Calculations on AuLaSb2 (space group P4/nmm) with r2SCAN0 yield a mean atomic volume of 26.2 Å³ per atom. In experiments on AuLaSb2 (P4/nmm), the volume is 25.66 Å³/atom (diffraction).

With vdW-DF3-opt2, we obtain for YbNaP2S6 (space group P-1) a mean atomic volume of 21.8 Å³ per atom.